crystal & symmetry & system & observed & functional & remark & result \\
\hline
scandium tantalum oxide ScTaO$_{4}$ & Pc & - & - & PBE0 & - & calculated max. energy gap near E$_{F}$ 4.970 eV; calculated energy gap between occupied and unoccupied states 4.970 eV \\
SnGeSiN4 & Pm & - & - & hybrid DFT (HSE06) & - & calculated max. energy gap near E$_{F}$ 2.808 eV; calculated energy gap between occupied and unoccupied states 2.808 eV \\
LiAsSe$_{2}$ & C2/m & Sn$_{As}$ center, 1 of 8 replaced & undoped LiAsSe2 (Cc): band gap = 1.11 eV (powder) & DFT-PBE & - & calculated max. energy gap near E$_{F}$ 0.231 eV; calculated energy gap between occupied and unoccupied states 0.000 eV \\
wurtzite CdO & P6$_{3}$mc & neutral V$_{Cd}$ center, biaxial ε$_{∥}$ = -1% on (0001), 36 atoms/cell & undoped CdO (Fm-3m): optical gap = 2.3 eV & PBEsol0 & - & calculated max. energy gap near E$_{F}$ 1.415 eV; calculated energy gap between occupied and unoccupied states 1.415 eV; total spin moment m$_{s}$ of the cell 2 μB; largest single-site spin moment (m$_{max}$) 0.391 μB \\
GeSi$_{3}$ & R3m & biaxial ε$_{∥}$ = +1.5% in (0001) ∥ {111}_cubic & - & GFN1-xTB (tight binding) & - & calculated max. energy gap near E$_{F}$ 0.209 eV; calculated energy gap between occupied and unoccupied states 0.209 eV \\
CSiO$_{4}$ & I4$_{1}$md & - & - & HSEsol & - & calculated max. energy gap near E$_{F}$ 6.983 eV; calculated energy gap between occupied and unoccupied states 6.983 eV \\
indium gallium aluminum nitride InGa$_{3}$AlN$_{5}$ & Cm & neutral V$_{Ga}$ center (site 3 of 3), 30 atoms per supercell & - & DFT-PBE & - & calculated max. energy gap near E$_{F}$ 0.789 eV; calculated energy gap between occupied and unoccupied states 0.220 eV \\
β-Ge3N4 & P63/m & neutral N vacancy (site 2 of 2), 28-atom cell & - & DFT-PBE & - & calculated max. energy gap near E$_{F}$ 1.293 eV; calculated energy gap between occupied and unoccupied states 0.000 eV \\
indium scandium nitride InScN$_{2}$ & P3m1 & neutral In$_{Sc}$ center, 36 atoms per supercell & - & DFT-PBEsol & - & calculated max. energy gap near E$_{F}$ 1.342 eV; calculated energy gap between occupied and unoccupied states 1.342 eV \\
Sn2S3Se & P3m1 & Cl substituting for S (site 3 of 3), 1 in 12 & - & PBE+D3 & doubtful & calculated max. energy gap near E$_{F}$ 0.679 eV \\
GeSi$_{3}$O$_{8}$ & Cmmm & neutral Si$_{Ge}$ center, 48 atoms per supercell & - & hybrid DFT (HSE06) & - & calculated max. energy gap near E$_{F}$ 5.667 eV; calculated energy gap between occupied and unoccupied states 5.667 eV \\
sodium gold fluoride NaAuF$_{4}$ & I4/mcm & neutral V$_{F}$ center, 24 atoms per supercell & - & DFT-PBEsol & - & calculated max. energy gap near E$_{F}$ 1.578 eV; calculated energy gap between occupied and unoccupied states 0.719 eV \\